Computed values

With GGA-PBEsol, we obtain for Pb₂SnRuO₆ (space group P4/mmm) (P = 9 GPa) a net magnetic moment of 0.10 μB per atom.

Calculations on a sheet of CoVS2Br2 with HSEsol yield a net magnetic moment of 0.33 μB per atom.

With HSE, we obtain for MnPS₃ (space group C2/m) (remark: not the ground state) a net magnetic moment of 1.00 μB per atom.

Calculations on γ′-Co₃Al with GGA-PBEsol yield a net magnetic moment of 0.94 μB per atom.

With GGA-PBEsol, we obtain for L10 NiFe (input structure: Cmmm, No. 65) a net magnetic moment of 1.57 μB per atom. When NiFe (alloy, Fm-3m) is measured, the saturation moment per atom is 1.64 μB (magnetic induction).

With r²SCAN, we obtain for La₂Fe₃AuSi₄ (space group P4̄m2) (remark: not the ground state) a net magnetic moment of 0.80 μB per atom.

With DFT-LDA, we obtain for cubic MnTi₂O₄ a net magnetic moment of 0.57 μB per atom.

With GGA-PBE, we obtain for L12 Pt₃Ni (space group Pm3̄m) ((001)-plane biaxial strain: +1%) a net magnetic moment of 0.00 μB per atom.

With GGA-PBEsol, we obtain for CoNi₇Al₈ (space group Pmmm) (+1% (001) biaxial strain, out-of-plane dimension fixed) a net magnetic moment of 0.03 μB per atom.

Calculations on HfTi₂VSe₈ (space group P2) with AM05 yield a net magnetic moment of 0.09 μB per atom.

Calculations on Ti₂CrCN₂ (space group P3̄m1) (-2.25% (112̄0) biaxial strain, out-of-plane dimension fixed) with GGA-PBEsol yield a net magnetic moment of 0.35 μB per atom.

With DFT-LDA, we obtain for VFe2Be (space group Fm-3m) (on the lattice of VFe2Al) a net magnetic moment of 0.21 μB per atom.

Calculations on IrV₂RuO₆ (space group R3) with r²SCAN yield a net magnetic moment of 0.30 μB per atom.

With RPBE, we obtain for NaTiSSe (space group Pmm2) a net magnetic moment of 0.25 μB per atom.

Calculations on PtFe (space group R3̄m) with GGA-PBEsol yield a net magnetic moment of 1.56 μB per atom. Measurements on PtFe (P4/mmm) find a saturation moment per atom of 1.7 μB (magnetization).

Calculations on TiTaCo₆ (space group P4/mmm) ((100)-plane biaxial strain: +4.5%) with DFT-LDA yield a net magnetic moment of 0.46 μB per atom.

Calculations on Co₃Cu₃Ni₂ (space group Pmm2) with LAK yield a net magnetic moment of 0.88 μB per atom.

Calculations on MnPt3O8 (space group C2/m) (+1.5% biaxial strain in the (001) plane) with GGA-PBE yield a net magnetic moment of 0.25 μB per atom.

Calculations on Li₂NbOsO₆ (space group R3) (-2.4% (0001) biaxial strain, out-of-plane dimension fixed) with r²SCAN yield a net magnetic moment of 0.30 μB per atom.

With GGA-PBEsol, we obtain for ZrCrN₂ (space group P3̄m1) (remark: not the ground state) a net magnetic moment of 0.57 μB per atom.

With optB86b-vdW, we obtain for Sn2CoZnS4 (space group P4/mmm) (on the lattice of Pb2CoZnS4) (remark: doubtful) a net magnetic moment of 0.21 μB per atom.

Calculations on YHfFe₄ (space group F4̄3m) with GGA-PBE yield a net magnetic moment of 1.00 μB per atom.

Calculations on Sb₂RuAlO₆ (space group C2/m) (P = 3 GPa) with DFT-LDA yield a net magnetic moment of 0.00 μB per atom.

Calculations on Sr₂TiFeO₆ (space group P4/mmm) (cell parameters taken from Sr₂RuFeO₆) with rVV10 yield a net magnetic moment of 0.33 μB per atom.

With r²SCAN, we obtain for Sr₂Sn₂VO₆ (space group Cmce) a net magnetic moment of 0.00 μB per atom.

With MS2, we obtain for MnSiO₃ (space group R3̄) (cell parameters taken from MnGeO₃) a net magnetic moment of 0.00 μB per atom.

With GGA-PBEsol, we obtain for FeCoPdNi (space group Pmm2) a net magnetic moment of 1.36 μB per atom. When FeCoPdNi (alloy, Fm-3m) is measured, the saturation moment per atom is 1.453 μB (50 K, isothermal magnetization).

Calculations on Sr₂ZrRuO₆ (space group I4/m) with vdW-DF yield a net magnetic moment of 0.20 μB per atom.

Calculations on TlCrOF3 (space group P21) with r²SCAN yield a net magnetic moment of 0.33 μB per atom.

Calculations on V₃MoO₆ (space group R3) with DFT-LDA yield a net magnetic moment of 0.30 μB per atom.

Calculations on YCo₅ (space group P6/mmm) with SCAN yield a net magnetic moment of 1.30 μB per atom. Experimentally, it has a saturation moment per atom of 1.32 μB (0 K).

With GGA-PBEsol, we obtain for rutile-type CrO₂ (ε = +1.5% along [001], all other strain components zero) a net magnetic moment of 0.67 μB per atom. In the lab, unstrained CrO2 (P42/mnm) shows a saturation moment per atom of 0.677 μB.